compound	space group	system	theory	remark	result	lab value
CaY3	-	slab cut parallel to the (0001) plane, approximately 11 Å in thickness, {0001}-oriented with respect to the parent hexagonal axes	DFT-r2SCAN	-	work function 3.2 eV	-
(1 0 0)-oriented monoclinic CdHgZnS3 surface	P21	18.1 Å thin film	HISS	-	ionization potential 6.8 eV	-
tetragonal gallium orthoniobate	I41md	-	SevenNet-l3i5 (machine-learned potential)	-	shear modulus (Hill average) 77.86 GPa; Young's modulus (Hill average) 205.9 GPa; elastic constant C11 349.0 GPa; elastic constant C12 54.12 GPa; elastic constant C13 150.1 GPa; elastic constant C33 347.3 GPa	-
tetragonal LaRh2P2	I4/mmm	-	PET-OMAD-S (machine-learned potential)	-	energy of formation -1.2 eV per atom	-
monoclinic ZrTiS2Se2	P2/m	nanosheet, 1 layer thick	r2SCAN+D3(BJ)	-	electron affinity 5.7 eV	-
orthorhombic CrPd6Zn	Pmmm	nickel substitutional on palladium (Ni_{Pd}) (next to 2 Cr, 8 Pd and 2 Zn), 1 out of 24	DFT-HSE06	doubtful	substitution energy -0.4 eV	-
(1 1 0)-oriented cubic TaV2Ru surface	F-43m	6.5 Å thin film	TM	-	density of states within about 0.2 eV of the Fermi level 1.226 states/eV per atom	-
Pd3PtCd2	P4/mmm	-	DFT-r2SCAN	-	lattice constant a 2.941 Å; lattice constant c 11.25 Å; density 12.62 g/cm³; mean distance to the nearest neighbour 2.791 Å; mean distance from Cd to its 12 nearest neighbours 2.855 Å	-
Mg2Zn4SSe5	P3m1	-	SevenNet-l3i5 (machine-learned potential)	-	elastic constant C44 14.27 GPa; Poisson's ratio (Hill average) 0.346	-
monoclinic Mg3Cd2Zn3S8	Pm	antimony substitutional on magnesium (Sb_{Mg}) (site 3 of 3), 1 out of 6	r2SCAN0	doubtful	theoretical widest gap near the Fermi level 1.381 eV	-
triclinic GeCr2VSe2S4	P1	-	BEEF-vdW	doubtful: it includes the strain energy of another functional's geometry	energy of formation -0.5 eV per atom	-
monoclinic ordered GaP0.5As0.5	Pm	selenium substitutional on phosphorus (Se_{P}) (site 2 of 4), 12.5% Se-doped	DFT-HSE06	-	theoretical widest gap near the Fermi level 1.364 eV; theoretical gap between filled and empty levels 0.000 eV	undoped GaP0.5As0.5 (alloy, F-43m): band gap 2.0 eV (300 K)
L21 FeCo2Ga	-	platinum substitutional on gallium (Pt_{Ga}), 1 out of 8	DFT-PBEsol	-	density of states within about 0.4 eV of the Fermi level 0.551 states/eV per atom; spin polarisation near the Fermi level -14.61 %; net spin moment of the cell 39.68 μB; largest spin moment on one atom 2.752 μB	-
(0 1 0)-oriented monoclinic Sc3SiSe2 surface	C2/c	11.4 Å thin film	DFT-PBEsol	-	work function 3.9 eV	-
(1 0 0)-oriented tetragonal SrIr2As2 surface	I4/mmm	4.0 Å thin film	DFT-HSE06	-	work function 4.7 eV	-
tetragonal IrRh4Al5	P4/mmm	neutral aluminum-on-iridium antisite defect (Al_{Ir}), 40 atoms per supercell, pure elements as reference	DFT-r2SCAN	-	defect formation energy 2.5 eV	-
(0 1 0)-oriented orthorhombic bismuth vanadium tetraoxide surface	-	5.9 Å thin film	DFT-r2SCAN	-	ionization potential 7.7 eV	-
CaPtGe	P21/c	(001) surface, 13.9 Å film	DFT-r2SCAN	-	surface energy 1.4 J/m²	-
monoclinic Hf2ZrTiSe8	P2	-	rev-vdW-DF2	-	volume 24 Å³ per atom	-
rhombohedral Ti2Mo5	R-3m	-	r2SCAN+rVV10+SOC	-	density of states within about 0.4 eV of the Fermi level 0.765 states/eV per atom	-
(0 1 0)-oriented monoclinic Y2Cu2Ga surface	C2/c	5.4 Å thin film	DFT-PBEsol	-	theoretical band gap 0.0 eV	-
rhombohedral diiron trioxide	R-3c	-	DFT-HSE06	-	largest spin moment on one atom 0.949 μB	ordered moment 5 μB (α, corundum, for Fe)
(11-20)-oriented trigonal CsCaSbBr6 surface	P312	14.7 Å thin film	optB88-vdW	-	ionization potential 6.7 eV	-
monoclinic ordered HfSe1.25Te0.75	Pm	nanosheet, N = 2 layers	HSE06+D3(BJ)	doubtful: this k-mesh is coarse for a metal	ionization potential 5.3 eV	-
TaNb2Si2	P4/mbm	(101) surface, 12.3 Å film	r2SCAN+SOC	doubtful: it includes the strain energy of another functional's geometry	surface energy 2.6 J/m²	-
orthorhombic Mg7PbGe4	Imm2	middle dopant pair	LAK	doubtful	density of states within about 0.4 eV of the Fermi level 0.247 states/eV per atom	-
CuBC4N4	P-43m	Se substituting for N, 12.5% Se	DFT-r2SCAN	-	net spin moment of the cell 1 μB; largest spin moment on one atom 0.379 μB	-
monoclinic W5Mo7	P2/m	neutral interstitial carbon (C_{i}), 24-atom simulation cell	r2SCAN+D3(BJ)-ATM	-	density of states within about 0.4 eV of the Fermi level 0.567 states/eV per atom	-
Al2Si2O7	-	slab cut parallel to the (010) plane, slab thickness of about 12 Å, indexed in the ordered cell, Al atoms nearest the surface replaced with Sc	HSEsol	-	ionization potential 6.7 eV	-
ZnIn8	-	slab cut parallel to the (100) plane, approximately 10 Å thick, {110} in cubic notation, with aluminum replacing the outermost indium	DFT-PBEsol	-	density of states within about 0.2 eV of the Fermi level 0.506 states/eV per atom	-
tetragonal Hf4NiSi	P4/mcc	neutral silicon-on-nickel antisite defect (Si_{Ni}), 24-atom simulation cell	DFT (LDA)	-	density of states within about 0.4 eV of the Fermi level 0.888 states/eV per atom	-
cubic RhPtNiGa	F-43m	-	PET-OMat-S (machine-learned potential)	-	lowest optical phonon at the zone centre (negative if imaginary) 123.9 cm⁻¹	-